At the PET-OMat-S (machine-learned potential) level, MgLaGe (space group I4₁md, No. 109) shows a formation enthalpy of -0.6 eV per atom. According to r2SCAN meta-GGA, ordered Sb₀.₅P₁.₅Ga₀.₇₅Al₀.₂₅ (space group P1, No. 1) (remark: doubtful: it includes the strain energy of another functional's geometry) has a formation enthalpy of -0.2 eV per atom. At the AM05 level, CoPtSi₂ (space group Pmn2₁, No. 31) shows a formation enthalpy of -0.7 eV per atom. According to DFT-LDA, NbVS₄ (space group Cmmm, No. 65) (remark: doubtful: it includes the strain energy of another functional's geometry) has a formation enthalpy of -1.1 eV per atom. In experiments on FeSi (P213), the formation enthalpy is -78.9 kJ/mol (298 K). According to RPBE, B2 FeSi has a formation enthalpy of -0.4 eV per atom. At the DFT (PBEsol) level, Sr3Nb2O8 (space group R-3m) shows a formation enthalpy of -2.9 eV per atom. At the DFT (PBE) level, MoVSe4 (space group P-6m2) (remark: doubtful: it includes the strain energy of another functional's geometry) shows a formation enthalpy of -0.7 eV per atom. Experiment gives Ni3Ti (P63/mmc) a formation enthalpy of -175 kJ/mol, or -0.454 eV/atom (solution calorimetry in liquid Al). At the AM05 level, L12 Ni₃Ti shows a formation enthalpy of -0.5 eV per atom. At the DFT (PBE) level, NbSiC2 (space group R3m) shows a formation enthalpy of 0.1 eV per atom. According to DFT (PBEsol), Pb2AlNbO6 (space group P4/mmm) has a formation enthalpy of -2.2 eV per atom. At the PET-OMat-S (machine-learned potential) level, La3GaBr3 (space group Pm-3m) shows a formation enthalpy of -1.5 eV per atom. At the r2SCAN meta-GGA level, IrMo₂ (space group Fm3̄m, No. 225) (remark: doubtful: it includes the strain energy of another functional's geometry) shows a formation enthalpy of 0.5 eV per atom. According to PET-OMat-S+D3(BJ) (machine-learned potential), CaMg2PBi (space group P3m1) has a formation enthalpy of -0.7 eV per atom. At the PBE+D3(BJ) level, ReMo₂TiS₈ (space group Pmm2, No. 25) shows a formation enthalpy of -0.9 eV per atom. At the DFT (PBEsol) level, AlSrGeH (space group P3m1, No. 156) shows a formation enthalpy of -0.5 eV per atom. At the DFT (PBEsol) level, ordered InAs₀.₇₅Sb₀.₂₅ (space group Cm, No. 8) shows a formation enthalpy of -0.1 eV per atom.